At the MACE-MPA-0 (machine-learned potential) level, SnSi₁₁ in #8 shows a volume of 23.1 A^3/atom.

At the PBEsol level, NbTi₂Zr₂N₅ in #12 shows a volume of 10.6 A^3/atom.

At the PBE level, Ca3Tb4Mn4Sn13 in P4/m shows a volume of 25.3 A^3/atom.

At the PET-MAD-S 1.6 (machine-learned potential) level, LiPb in Fdd2 shows a volume of 23.6 A^3/atom. When LiPb (R-3m) is measured, the volume is 22.21 Å³/atom (diffraction).

According to PBE, α-tin in #227 has a volume of 36.5 A^3/atom. When it is measured, the volume is 34.19 Å³/atom (diffraction).

At the PBE+U level, NiMn₂F₆ in #136 shows a volume of 12.9 A^3/atom.

At the rev-vdW-DF2 level, TaWSTe₃ in #156 shows a volume of 24.0 A^3/atom.

At the MACE-MPA-0 (machine-learned potential) level, Zn₂CdMgO₄ in #8 (ε_biax = +1% in the (001) plane) shows a volume of 13.5 A^3/atom.

According to PBEsol, ordered Hf₀.₅Zr₀.₅ in #187 (ε_biax = -3% in the (0001) plane) has a volume of 21.2 A^3/atom.

At the PBEsol level, ordered Sn₀.₂₅Si₀.₂₅Ge₀.₅ in #115 shows a volume of 25.7 A^3/atom.

At the PBEsol level, Mo₃HfN₄ in #12 (uniaxially strained by +3.6% along [100]) shows a volume of 10.4 A^3/atom.

According to revPBE+D3(BJ), Cd₄SSeTe₂ in #6 has a volume of 30.2 A^3/atom.

According to optB88-vdW, Au in Fm-3m has a volume of 18.3 A^3/atom. Experiment gives it a volume of 16.96 Å³/atom (diffraction).

According to PBE, InAl2P3 in P3m1 has a volume of 22.9 A^3/atom.

According to PBE, RuB4 in Pnnm (at 4 GPa) has a volume of 8.1 A^3/atom.

According to MACE-MPA-0 (machine-learned potential), Cd₂CaAs₂ in #164 (ε_biax = -1.5% in the (0001) plane) has a volume of 24.4 A^3/atom. Experiment gives unstrained Cd2CaAs2 (P-3m1) a volume of 23.99 Å³/atom (diffraction).

At the PBE level, Rh₈Fe₂As₃P₂ in #166 shows a volume of 14.8 A^3/atom.

At the GFN1-xTB (tight binding) level, AlB3As4 in Imm2 (remark: doubtful: it relaxed to a cell whose proportions differ from the given one's by over 8%) shows a volume of 16.7 A^3/atom.

At the LDA level, Pt₂PdSi₃ in #99 shows a volume of 14.1 A^3/atom.

According to PBE, Ni3IrGe2Si2 in I4mm (-1% uniaxial strain along [110]) has a volume of 13.1 A^3/atom.

At the PBE level, L10 PtZn in #123 shows a volume of 14.6 A^3/atom. Experimentally, PtZn (P4/mmm) has a volume of 14.40 Å³/atom (diffraction).

According to Stillinger-Weber (force field), 10H-zinc sulphide (ε_biax = -1.5% in the (101̄0) plane) has a volume of 19.5 A^3/atom. Experimentally, unstrained ZnS (10-layer polytype, P63mc) has a volume of 19.76 Å³/atom (diffraction).

At the LDA level, Mg₅CdTe₆ in #5 (uniaxially strained by +2% along [010]) shows a volume of 26.0 A^3/atom.

According to MACE-MPA-0 (machine-learned potential), BiAg₂Ni₆Sb in #25 has a volume of 15.9 A^3/atom.